tetragonal Cu2S: theory against experiment

Density: expt.: 5.93 g/cm³ (tetragonal, quenched high-pressure form, specific gravity) | calculated: DFT-HSE06 5.83 g/cm³; DFT-PBEsol 6.248 g/cm³; r2SCAN+rVV10 6.14 g/cm³; r2SCANh 6 g/cm³; B3LYP 5.49 g/cm³; DFT-r2SCAN 6.05 g/cm³; HSEsol 6.09 g/cm³
Lattice constant c: expt.: 11.287 Å (diffraction) | calculated: DFT-PBEsol 10.37 Å; DFT-r2SCAN 10.6 Å
Volume: expt.: 15.02 Å³/atom (diffraction) | calculated: PET-OMat-S (machine-learned potential) 14.77 Å³/atom; DFT-r2SCAN 14.56 Å³/atom; DFT-HSE06 15.11 Å³/atom; r2SCAN+D3(BJ)-ATM 14.35 Å³/atom; DFT (LDA) 13.79 Å³/atom; r2SCAN+rVV10 14.35 Å³/atom; vdW-DF3-opt1 14.24 Å³/atom; r2SCANh 14.67 Å³/atom; r2SCAN+D4 14.34 Å³/atom; MACE-MPA-0 (machine-learned potential) 14.96 Å³/atom; HSEsol 14.45 Å³/atom; B3LYP 16.04 Å³/atom; DFT-PBEsol 14.1 Å³/atom; PBEsol+U 14.09 Å³/atom
Lattice constant a: expt.: 3.996 Å (diffraction) | calculated: DFT-PBEsol 4.039 Å; DFT-r2SCAN 4.06 Å